With DFT (PBE), we obtain for a (11-20) film of indium aluminum nitride (InAl₂N₃) (film thickness ~10 Å, plane indexed on the ordered lattice) a theoretical band gap of 1.1 eV.

With DFT (PBE), we obtain for Li₄SbVO₆ in C2 a largest on-site spin moment of 1.412 μB.

Calculations on the (11-20) surface of GaAlP2 in P3m1 (7.7 Å film) with DFT-LDA yield a conduction band minimum below the vacuum level of 4.0 eV.

Calculations on the (110) surface of TaAs in I41md (6.1 Å film) with HSE06 hybrid DFT yield a conduction band minimum below the vacuum level of 4.1 eV.

Calculations on LuNi₂B₂C in I4/mmm with WC (remark: doubtful) yield a DOS within ~0.4 eV of EF of 0.408 states/eV per atom.

With PBE+D3, we obtain for the (100) surface of SnCO4 in I-4 (9.7 Å film) (remark: doubtful: it includes the strain energy of another functional's geometry) a surface formation energy of -0.1 J/m^2.

With PBE+D3(BJ), we obtain for a sheet of V2PAsS6 in Cm (1 layer) a heat of formation of -0.5 eV atom⁻¹.

Calculations on the (11-20) surface of WC-type MoN in P-6m2 (5.7 Å film) with PBE+rVV10L yield a DOS within ~0.2 eV of EF of 0.479 states/eV per atom.

Calculations on a P substitutional on Se (site 1 of 5) in ordered Hf₀.₆Zr₀.₄Se₂ in P3̄m1 (sublattice concentration 1/30) with r2SCAN+D3(BJ) yield a cell length a of 3.762 Å, a c of 30.62 Å, an average distance from the dopant site to its 3 nearest neighbors of 2.540 Å and a change in cell volume per atom of -1.226 %.

With PBE+D3, we obtain for the (11-20) surface of 2H-SiC in P63mc (6.2 Å film, hydrogen-capped) (remark: doubtful: it includes the strain energy of another functional's geometry) an excess energy per unit surface area vs. the bulk and free H₂ molecules of 0.118 J/m^2.

Calculations on the (11-20) surface of CoNi2Si6 in P-3m1 (3.8 Å film) with DFT (PBEsol) (remark: doubtful) yield a DOS within ~0.2 eV of EF of 0.445 states/eV per atom.

Calculations on an ordered Mg₀.₅Zn₀.₅(001) slab in C2/m (13.8 Å thick layer) with DFT (PBE) yield a work function Φ of 3.7 eV.

Calculations on tin platinum sulfide (SnPtS₄) in P2/m with DFT-LDA (remark: doubtful: it includes the strain energy of another functional's geometry) yield a heat of formation of -0.6 eV atom⁻¹.

With DFT (PBEsol), we obtain for the (0001) surface plane of Ti-Ag compound Ti₃Ag in P6₃/mmc (4.8 Å thick layer) a surface formation energy of 1.9 J/m^2.

With HSE06 hybrid DFT, we obtain for a sheet of GeAsSe in Pnna (3 monolayers) a conduction band minimum below the vacuum level of 3.7 eV.

Calculations on TiCo₆Si₅Ge in P6̄m2 with PET-OMat-S (machine-learned potential) yield an atomic volume of 12 Å^3/atom.

With DFT (PBE), we obtain for a neutral Al vacancy in Ga2AlBi3 in P3m1 (24-atom cell) a mean outward relaxation of the nearest neighbours around the defect of -0.345 Å and a maximum host-atom displacement of 0.428 Å.

Calculations on body-centered cubic Ru with RPBE yield an atomic volume of 14 Å^3/atom. In the lab, Ru (P63/mmc) shows a volume of 13.57 Å³/atom (diffraction).

Calculations on a sheet of lithium bismuth chloride (LiBiCl₄) in C2/m (2 monolayers) with r2SCAN+rVV10 yield an ionization potential of 7.7 eV.

Calculations on ruthenium gallium phosphide (Ru₂GaP) in P2₁ with r2SCAN meta-GGA (remark: doubtful: so small a gap may close between the k-points) yield a theoretical band gap of 0.0 eV.

Calculations on the (110) surface of HfTiO4 in I41md (9.4 Å film) with SCAN yield an ionization potential of 8.0 eV.

With DFT (PBE), we obtain for a Co substitutional on Na in ordered Na₀.₂₅Li₁.₇₅O in P4̄3m (sublattice concentration 1/4) a net spin magnetization integrated over the cell of 2 μB and a largest on-site spin moment of 1.795 μB.

Calculations on Al7P3Sb3As in P1 with DFT (PBE) yield a heat of formation of -0.4 eV atom⁻¹.

Calculations on HfZrGeSiO8 in I-4 with MACE-MPA-0 (machine-learned potential) yield an elastic tensor component C44 of 72.28 GPa, a maximum phonon frequency at Γ (simulation cell) of 791.7 cm^-1, an energy relative to the composition-weighted average of Zr₂GeSiO₈ and Hf₂GeSiO₈ in their I4̄ forms of 0.754 meV per atom, a Poisson's ratio (Voigt–Reuss–Hill average) of 0.317, a longitudinal wave speed cL in a polycrystal of 7.144 km s⁻¹ and a S-wave velocity of the polycrystalline material of 3.701 km s⁻¹.